{"compound": "Ca2SeBr2", "space_group": "P-3m1", "method": "r2SCAN meta-GGA", "density [g/cm³]": 3.44, "energy above competing phases [meV/atom]": 1, "cohesive energy [eV/atom]": 4.19}
{"compound": "orthorhombic perovskite yttrium indium oxide", "method": "r2SCAN meta-GGA", "density [g/cm³]": 6.47, "energy above competing phases [meV/atom]": 44, "cohesive energy [eV/atom]": 5.83}
{"compound": "Hf2Ti2C3", "space_group": "C2/m", "method": "r2SCAN meta-GGA", "density [g/cm³]": 8.91, "energy above competing phases [meV/atom]": 13, "cohesive energy [eV/atom]": 7.38, "states at Fermi level [per eV per atom]": 0.34}
{"compound": "MgNi3H6", "space_group": "R-3m", "method": "r2SCAN meta-GGA", "density [g/cm³]": 5.10, "energy above competing phases [meV/atom]": 76, "cohesive energy [eV/atom]": 3.02, "states at Fermi level [per eV per atom]": 0.31}
{"compound": "BaNiGe", "space_group": "Pnma", "method": "r2SCAN meta-GGA", "density [g/cm³]": 5.90, "energy above competing phases [meV/atom]": -40, "cohesive energy [eV/atom]": 4.07, "states at Fermi level [per eV per atom]": 0.65}
{"compound": "NiPdGe", "space_group": "P4/nmm", "method": "r2SCAN meta-GGA", "density [g/cm³]": 9.75, "energy above competing phases [meV/atom]": -45, "cohesive energy [eV/atom]": 4.65, "states at Fermi level [per eV per atom]": 0.15, "lab value": "density 9.74 g/cm³ (PbFCl type, X-ray density, X-ray diffraction)"}
{"compound": "hexagonal lanthanum(III) oxide", "space_group": "P-3m1", "method": "r2SCAN+rVV10", "density [g/cm³]": 6.66, "energy above competing phases [meV/atom]": -453, "cohesive energy [eV/atom]": 7.14, "lab value": "density 6.58 g/cm³, cohesive energy 7.03 eV per atom (with the zero-point motion left in, extrapolated to 0 K, from enthalpies of formation and atomisation)"}
{"compound": "GaSiO3", "space_group": "P2_1", "method": "r2SCAN meta-GGA", "density [g/cm³]": 3.25, "energy above competing phases [meV/atom]": 111, "cohesive energy [eV/atom]": 5.62}
{"compound": "Hg2ZnTeSe2", "space_group": "Cmc2_1", "method": "r2SCAN+rVV10", "density [g/cm³]": 7.32, "energy above competing phases [meV/atom]": 54, "cohesive energy [eV/atom]": 2.21}
{"compound": "V3Cr2Ga", "space_group": "P-3m1", "method": "DFT (PBEsol)", "density [g/cm³]": 7.26, "energy above competing phases [meV/atom]": 12, "states at Fermi level [per eV per atom]": 0.36}
{"compound": "Ag3SbTe3", "space_group": "Pnma", "method": "r2SCAN+D4", "density [g/cm³]": 6.67, "energy above competing phases [meV/atom]": 30}
{"compound": "gamma′-trinickel aluminide", "space_group": "Pm-3m", "method": "r2SCAN meta-GGA", "density [g/cm³]": 7.69, "energy above competing phases [meV/atom]": -34, "cohesive energy [eV/atom]": 4.81, "states at Fermi level [per eV per atom]": 0.51, "lab value": "density 7.5 g/cm³, cohesive energy 4.62 eV per atom (L1_2)"}
{"compound": "ThAl4C4", "space_group": "I4/m", "method": "r2SCAN meta-GGA", "density [g/cm³]": 5.72, "energy above competing phases [meV/atom]": -28, "cohesive energy [eV/atom]": 5.97}
{"compound": "Rb3GaF6", "space_group": "Fm-3m", "method": "r2SCAN meta-GGA", "density [g/cm³]": 4.00, "energy above competing phases [meV/atom]": 19, "cohesive energy [eV/atom]": 4.06}
{"compound": "Th2C", "space_group": "Fd-3m", "method": "r2SCAN meta-GGA", "density [g/cm³]": 10.54, "energy above competing phases [meV/atom]": 51, "cohesive energy [eV/atom]": 6.75, "states at Fermi level [per eV per atom]": 0.84}
{"compound": "La2RuN3", "space_group": "Immm", "method": "r2SCAN meta-GGA", "density [g/cm³]": 7.50, "energy above competing phases [meV/atom]": -31, "cohesive energy [eV/atom]": 5.86, "states at Fermi level [per eV per atom]": 0.03}
{"compound": "Ba8SrB6N12", "space_group": "Pm-3m", "method": "r2SCAN meta-GGA", "density [g/cm³]": 4.65, "energy above competing phases [meV/atom]": -2, "cohesive energy [eV/atom]": 5.41}
{"compound": "Zr2V2C3", "space_group": "R-3m", "method": "r2SCAN meta-GGA", "density [g/cm³]": 6.20, "energy above competing phases [meV/atom]": 155, "cohesive energy [eV/atom]": 6.89, "states at Fermi level [per eV per atom]": 0.38}
{"compound": "Tm2In3", "space_group": "P4/m", "method": "r2SCAN meta-GGA", "density [g/cm³]": 9.09, "energy above competing phases [meV/atom]": 26, "states at Fermi level [per eV per atom]": 0.55}
{"compound": "chalcopyrite CuInS2", "space_group": "I-42d", "method": "r2SCAN meta-GGA", "density [g/cm³]": 4.75, "energy above competing phases [meV/atom]": -42, "cohesive energy [eV/atom]": 3.69, "lab value": "density 4.75 g/cm³ (chalcopyrite)"}
{"compound": "SbSiSe3", "space_group": "R-3", "method": "r2SCAN+rVV10", "density [g/cm³]": 4.86, "energy above competing phases [meV/atom]": 24, "cohesive energy [eV/atom]": 3.52}
{"compound": "Ca2Cu2Sn", "space_group": "C2/c", "method": "r2SCAN meta-GGA", "density [g/cm³]": 4.96, "energy above competing phases [meV/atom]": 67, "cohesive energy [eV/atom]": 3.43, "states at Fermi level [per eV per atom]": 0.24}
{"compound": "MnIr2", "space_group": "Cmcm", "method": "r2SCAN meta-GGA", "density [g/cm³]": 17.61, "energy above competing phases [meV/atom]": 94, "cohesive energy [eV/atom]": 6.06, "states at Fermi level [per eV per atom]": 0.94}
{"compound": "GaVO4 (gallium vanadate)", "space_group": "Cmcm", "system": "nonmagnetic calculation", "method": "r2SCAN meta-GGA", "density [g/cm³]": 4.46, "cohesive energy [eV/atom]": 5.48}
{"compound": "Cu2CoSiO5", "space_group": "C2/c", "method": "r2SCAN+U", "density [g/cm³]": 5.07, "energy above competing phases [meV/atom]": 207}
{"compound": "InSn3Te4", "space_group": "P4/mmm", "method": "r2SCAN meta-GGA", "density [g/cm³]": 6.40, "energy above competing phases [meV/atom]": 32, "cohesive energy [eV/atom]": 2.94, "states at Fermi level [per eV per atom]": 0.19}
{"compound": "Al2SiTe", "space_group": "P-4m2", "method": "r2SCAN+rVV10", "density [g/cm³]": 3.32, "energy above competing phases [meV/atom]": 49, "cohesive energy [eV/atom]": 3.87}
{"compound": "YNi2In", "space_group": "Pmma", "method": "revTPSS", "density [g/cm³]": 7.74, "states at Fermi level [per eV per atom]": 0.70}
{"compound": "SiBCNH3Cl5", "space_group": "P21/m", "method": "r2SCAN meta-GGA", "density [g/cm³]": 1.76, "energy above competing phases [meV/atom]": 112, "cohesive energy [eV/atom]": 3.96}
{"compound": "Sr2SnS4", "space_group": "P21/m", "method": "r2SCAN meta-GGA", "density [g/cm³]": 3.67, "cohesive energy [eV/atom]": 4.26, "lab value": "Sr2SnS4 (orthorhombic): density 3.76 g/cm³ (X-ray density)"}
{"compound": "CaP2", "space_group": "Pna21", "method": "r2SCAN meta-GGA", "density [g/cm³]": 2.25, "energy above competing phases [meV/atom]": 163, "cohesive energy [eV/atom]": 3.74}
{"compound": "BaTa2V2O11", "space_group": "R-3m", "method": "r2SCAN+U", "density [g/cm³]": 5.13, "energy above competing phases [meV/atom]": -20}